We ran r2SCAN0 on SrSbBiO$_6$ in P312, no. 149 (+3% uniaxial strain along [11-20]) and found that its calculated bandgap is 4.12 eV.
We ran SCAN0 on HgCdC$_4$N$_4$S$_4$ in I$\bar{4}$, no. 82 (-3% uniaxial strain along [100]) and found that its calculated direct gap E$_g$,dir is 4.635 eV. Experiment gives unstrained HgCdC4N4S4 (I-4) a band gap of 3.27 eV.
When BaSrSn$_2$Te$_4$ in P2/m, no. 10 is calculated with DFT-HSE06, the calculated direct gap E$_g$,dir is 1.689 eV.
When Mg$_3$Au$_2$Cu in Cmmm, no. 65 is calculated with PET-OMat-S (machine-learned potential), the lowest zone-centre optic mode frequency (negative when imaginary) is 40.83 cm^-1.
When CsSrTlI6 in P312 is calculated with DFT-r2SCAN, the volumetric mass density is 4.028 g/cc, the avg. NN distance r$_{NN}$ is 3.151 Å, the lattice constant a is 8.167 Å, the lattice parameter c is 8.465 Å and the mean bond length between the Tl site and its 6 nearest neighbours is 3.029 Å.
We ran AM05 on Sc$_3$P$_2$Se in Immm, no. 71 and found that its V/N is 18.7 Å³/atom.
When LaRu2GeP in I4mm is calculated with PBEsol+DMFT, the maximum long-time d-shell magnetic moment in the paramagnetic phase is 0.052 μ_B, the instantaneous d-shell moment (maximum over sites) is 1.455 μ_B and the quasiparticle mass enhancement is 1.072.
We ran SevenNet-0 (machine-learned potential) on V$_5$Ir in Cmmm, no. 65 and found that its V/N is 13.6 Å³/atom.